Computed values

Task: estimate the r2SCAN+D3(BJ) result for C26H16 in P-1, no. 2 (1 GPa) (remark: doubtful: two programs disagree under rVV10).
Answer: lattice parameter a 6.384 Å and ΔV/V -7.002 %
In experiments on C26H16 (P-1), a = 6.292, b = 7.673, c = 16.424 Å (single crystal, 123 K, single-crystal X-ray diffraction, on the paper's own axes).